DFT results

At the PBEsol level, Ir4GeSi (No. 99) shows an average volume per atom of 14.6 Å³/atom.
According to LDA, MgSc2In (No. 123) has an average volume per atom of 20.9 Å³/atom.
In the lab, CdTe (F-43m) shows a volume of 34.01 Å³/atom (diffraction). At the LDA level, wurtzite CdTe (P63mc) shows an average volume per atom of 33.2 Å³/atom.
At the r²SCAN level, MgPtAl5 (No. 123) shows an average volume per atom of 17.2 Å³/atom.
At the MACE-MPA-0 (machine-learned potential) level, La3ScS (No. 221) shows an average volume per atom of 34.2 Å³/atom.
According to HSE06, In4BSb5 (No. 160) has an average volume per atom of 31.7 Å³/atom.
At the r2SCAN+SOC level, BaMgAl (I4/mmm) (-2% uniaxial strain along [110]) shows an average volume per atom of 31.7 Å³/atom.
According to PBEsol, L12 CrCo3 (Pm-3m) has an average volume per atom of 10.2 Å³/atom.